{"formula": "Sn2PSe2", "sg": "C2/m", "xc": "r2SCAN+D3(BJ)", "volume [Å³/atom]": 24.3}
{"formula": "γ-LiFeO2", "sg": "I41/amd", "xc": "DFT-PBEsol", "remark": "doubtful", "volume [Å³/atom]": 8.1}
{"formula": "Pd3B", "sg": "P6322", "xc": "TM", "volume [Å³/atom]": 13.1, "experiment": "Pd3B (Pnma): volume = 12.49 Å³/atom (diffraction)"}
{"formula": "Yb2OS2", "sg": "P21/c", "xc": "DFT-PBEsol", "volume [Å³/atom]": 17.7}
{"formula": "Ga4PBi3", "sg": "P-43m", "xc": "DFT-PBEsol", "volume [Å³/atom]": 28.4}
{"formula": "YScGa2O6", "sg": "P-3", "xc": "DFT-PBEsol", "volume [Å³/atom]": 11.5}
{"formula": "Ta3Nb3PdPt", "sg": "R3", "xc": "DFT-PBEsol", "volume [Å³/atom]": 16.9}
{"formula": "Ti2MoPt", "sg": "P4/mmm", "xc": "DFT-r2SCAN", "volume [Å³/atom]": 15.6}
{"formula": "Hf3Ti3CoSb2", "sg": "P-62m", "xc": "OFR2", "volume [Å³/atom]": 18.6}
{"formula": "Co2ZnAl3", "sg": "P4/mmm", "xc": "SevenNet-0 (machine-learned potential)", "remark": "doubtful: it relaxed to a cell whose proportions differ from the given one's by over 8%", "volume [Å³/atom]": 13.1}
{"formula": "HfZrS2Se2", "sg": "P21/m", "xc": "PET-OMat-S+D3(BJ) (machine-learned potential)", "volume [Å³/atom]": 23.2}
{"formula": "CuSnSb", "sg": "P3m1", "xc": "DFT-r2SCAN", "volume [Å³/atom]": 23.5}
{"formula": "LaSnSbO6", "sg": "P312", "xc": "MACE-MPA-0 (machine-learned potential)", "volume [Å³/atom]": 14.6}
{"formula": "MnZn", "sg": "Pm-3m", "xc": "rSCAN", "remark": "doubtful", "volume [Å³/atom]": 14.4, "experiment": "volume = 14.47 Å³/atom (diffraction)"}
{"formula": "germanium dioxide", "sg": "Pnma", "xc": "DFT-r2SCAN", "remark": "doubtful: it relaxed to a cell whose proportions differ from the given one's by over 8%", "volume [Å³/atom]": 12.0, "experiment": "GeO2 (P42/mnm): volume = 9.22 Å³/atom (diffraction)"}
{"formula": "K3NaAg2SbBi", "sg": "Pm", "xc": "DFT-r2SCAN", "volume [Å³/atom]": 33.0}
{"formula": "PtCu3", "sg": "Pm-3m", "xc": "DFT-r2SCAN", "volume [Å³/atom]": 12.5}
{"formula": "ordered FrBr0.4I0.6", "sg": "C2/m", "xc": "DFT-r2SCAN", "volume [Å³/atom]": 57.9}
{"formula": "Pb3Se2Te", "sg": "P-3m1", "xc": "DFT-HSE06", "volume [Å³/atom]": 31.0}
{"formula": "SrSO2", "sg": "Aea2", "xc": "DFT (LDA)", "volume [Å³/atom]": 15.4}
{"formula": "PdPt3S8", "sg": "C2/m", "xc": "PET-OMat-S (machine-learned potential)", "volume [Å³/atom]": 18.1}
{"formula": "Y2PtTe", "sg": "R3m", "xc": "PET-OMAD-S (machine-learned potential)", "volume [Å³/atom]": 26.2}
{"formula": "IrF4", "sg": "Fdd2", "xc": "DFT-HSE06", "volume [Å³/atom]": 13.5}
{"formula": "Pt4TiSi3", "sg": "Cmm2", "xc": "DFT-r2SCAN", "remark": "doubtful: the cells may differ in a second way, such as a distortion that only some of them made, so their differences needn't come from the stated change", "volume [Å³/atom]": 15.0}